We ran HSE on ordered Si₀.₅Ge₀.₅O₂ (Cmmm, #65) and found that its calculated band gap is 4.95 eV. We ran DFT-LDA on NaRb3H4 (Pmmm) (+1% uniaxial strain along [010], other dimensions held) and found that its calculated band gap is 1.70 eV. When InAlPSb (P3m1, #156) is calculated with rev-vdW-DF2, the calculated band gap is 0.00 eV. When Sn₄Ge₃Si₅ (Cm, #8) ((010)-plane biaxial strain: +1%) is calculated with DFT-LDA, the calculated band gap is 0.00 eV. When a 2D sheet of BN (+2.4% uniaxial strain along the shortest lattice vector, other dimensions fixed) is calculated with GGA-PBEsol, the calculated band gap is 4.53 eV. We ran GGA-PBEsol on Ba₂ZrTiO₆ (P4/mmm, #123) and found that its calculated band gap is 1.76 eV. In the lab, Ba2ZrTiO6 (alloy, Pm-3m) shows a band gap of 3.3 eV (diffuse reflectance). When Co₂Pd (P3̄m1, #164) (-3% biaxial (0001) strain at constant perpendicular cell length) is calculated with GGA-PBE, the calculated band gap is 0.00 eV. When LaYNb₂O₈ (C2, #5) is calculated with PBE0@PBE, the calculated band gap is 6.26 eV. We ran WC on GeSi₂ (I4̄m2, #119) and found that its calculated band gap is 0.44 eV. We ran GGA-PBE on Hf₂TiMoN₄ (R3m, #160) (+2.25% biaxial (112̄0) strain at constant perpendicular cell length) and found that its calculated band gap is 0.00 eV. When HgZnSTe (R3m) (at 8 GPa) is calculated with PBE0, the calculated band gap is 1.39 eV. When ordered Sc₀.₅Al₀.₅N (C2/m, #12) (under uniaxial strain of -3% in the [001] direction) is calculated with r²SCAN, the calculated band gap is 0.99 eV. When CsCaClI₂ (P4/mmm, #123) is calculated with DFT-LDA, the calculated band gap is 3.76 eV. When AlTaO₄ (C2/m, #12) (sheared by +4.5% between the [010] and [001] axes) is calculated with HSE06@PBE, the calculated band gap is 5.93 eV. We ran DFT-LDA on InAlO₃ (R32, #155) and found that its calculated band gap is 2.48 eV. We ran HSE06@PBE on WMoS₂Se₂ (P6̄m2, #187) ((0001)-plane biaxial strain: -1.5%) and found that its calculated band gap is 1.30 eV. Experimentally, WMoS2Se2 (alloy, P63/mmc) has an optical gap of 1.74 eV (nanostructure, UV-Vis absorbance).